* AlB2-type TiB2 (P6/mmm): r²SCAN, from the Fermi surface mean plasma frequency 3.69 eV
* W2ScLuN6 (Cm, #8): r²SCAN+rVV10 (remark: without LO-TO splitting) top optical phonon 971 cm⁻¹
* LiCu5BeBF16 (P-1, #2): r²SCAN+rVV10 density 4.12 g/cm³, energy above competing phases 29 meV/atom, cohesive energy 4.32 eV/atom
* schiavinatoite (NbBO4): r²SCAN theoretical Kane energy of the transition across the least direct gap 0.06 eV
* zincblende GaP (F-43m, #216): r²SCAN+D4 volume 20 Å³ per atom [observed: volume 20.24 Å³/atom (diffraction)]
* SnBaAg2Te4 (I-42m, #121): r²SCAN+rVV10 density 6.11 g/cm³, energy above competing phases 44 meV/atom, cohesive energy 3.37 eV/atom, states at Fermi level 0.03 per eV per atom
* AgTiO4B (P-6, #174): r²SCAN density 4.64 g/cm³, cohesive energy 5.89 eV/atom
* Ni2BaSb2 (I4/mmm, #139): r²SCAN+rVV10 width of the hyperbolic range of photon energy 0.00 eV, chroma C* 12, lightness L* 68, redness a* 8, yellowness b* 10, least plasma energy over polarisations 4.18 eV
* cubic perovskite HgCsF3: G0W0 with spin-orbit coupling theoretical band gap 3.3 eV
* CdCu2Y2 (P4/mbm, #127): r²SCAN density 6.60 g/cm³, energy above competing phases 14 meV/atom, cohesive energy 3.73 eV/atom, states at Fermi level 0.87 per eV per atom
* BaPoO3 (R3c, #161): a calculation of effective masses (r²SCAN on HSE06's structure, without spin-orbit coupling) hole mass in the lightest direction 1.07 mₑ, hole mass in the heaviest direction 1.25 mₑ, holes' distance to the next band at their edge 1.12 eV, electrons' least distance to the next band, among the states near their edge 0.00 eV, holes' least distance to the next band, among the states near their edge 0.98 eV
* Zr3SiC2 (P6_3/mmc, #194): r²SCAN volume 15 Å³ per atom
* Ti11Li4B6O12 (P321, #150): r²SCAN volume 9 Å³ per atom
* CuLi (R-3m, #166): optB86b-vdW volume 13 Å³ per atom
* Al2YGe2 (P-3m1, #164): r²SCAN energy of formation -0.5 eV per atom
* ZnGeP2O7 (P3, #143): HSE theoretical band gap 5.9 eV
* Pb3AuBa (I4mm, #107): r²SCAN energy of formation -0.5 eV per atom
* SnPbK2O3 (R3m, #160): HSE energy of formation -1.3 eV per atom
* TaOCl2 (C2/m, #12): r²SCAN+rVV10 static permittivity 24
* Tl3SbO3 (P63): r²SCAN volume 26 Å³ per atom
* In2C3N6 (C2/m, #12): r²SCAN+rVV10 (remark: without LO-TO splitting) top optical phonon 2109 cm⁻¹
* ScHf3BN3 (Pm-3m): r²SCAN density 10.90 g/cm³, cohesive energy 7.23 eV/atom, states at Fermi level 0.16 per eV per atom
* AuAgI2 (P-4m2, #115): HSE theoretical least direct gap 1.51 eV
* Zn2MgLa (Fm-3m, #225): r²SCAN net moment 0.0 μB per atom
* YPd2In (Fm-3m), wavelength: 633, thickness: 10: GGA-PBEsol yellowness b* 20, chroma C* 27, share of sunlight that a flat surface absorbs 35 %, transmittance of daylight through a film 10 nm thick 62 %, width of the hyperbolic range of photon energy 0.00 eV, contrast of the reflectance between polarisations at 633 nm 0 points
* PaGa3 (Pm-3m): isotropic Eliashberg theory in PBEsol superconducting temperature by isotropic Eliashberg theory 0.0 K
* RbB2F7 (C2): r²SCAN density 2.50 g/cm³, energy above competing phases 13 meV/atom, cohesive energy 5.07 eV/atom
* InAlS3 (Cmc21): r²SCAN+rVV10 net moment 0.0 μB per atom
* TmOBr (R-3m, #166), temperature: 300: r²SCAN+rVV10 lattice thermal conductivity along c at 300 K by the Boltzmann equation in r2SCAN 1.63 W/(m K)
* BeLiSb (F-43m, #216): r²SCAN volume 18 Å³ per atom [observed: BeLiSb (P63mc): volume 16.78 Å³/atom (diffraction)]
* ZrICl (C2/m, #12): HSE theoretical band gap 1.1 eV
* GaPdNa2 (P6_3/mmc, #194): r²SCAN density 4.23 g/cm³, cohesive energy 2.53 eV/atom, states at Fermi level 0.389 per eV per atom